| compound | symmetry | system | functional | volume [Å³ per atom] | experiment |
|---|---|---|---|---|---|
| Cd₃HgS₄ | P-43m, no. 215 | - | RPBE+D3 | 26 | - |
| GeN₈Si₅ | I-4, no. 82 | ε_biax = +1% in the (001) plane | GFN1-xTB (tight binding) | 11 | - |
| Al₂C₃Nb | Immm, no. 71 | - | PET-OMAD-S (machine-learned potential) | 10 | - |
| MgSe₂Zn | R3m, no. 160 | - | PBEsol | 24 | - |
| CuAu-I-type AsGa₂Sb | - | uniaxial [001] strain of +3% | LDA | 25 | - |
| KLaZrTiO6 | P2/m | at 4.5 GPa | r2SCAN | 13 | - |
| MgCdScGa3O8 | R3m | - | SevenNet-l3i5 (machine-learned potential) | 12 | - |
| BaBiMn₂Sb | P3m1, no. 156 | - | LDA | 27 | - |
| Ru₆Si₄SrZr | P6/mmm, no. 191 | - | PBEsol | 16 | - |
| RbF | P63/mmc | - | PBE | 29 | RbF (Fm-3m): volume 22.43 Å³/atom (diffraction) |
| Li₂O₆SbTa | P4/m, no. 83 | - | MACE-MPA-0 (machine-learned potential) | 12 | - |
| SSeSn₂ | R-3m, no. 166 | - | r²SCAN+rVV10 | 25 | - |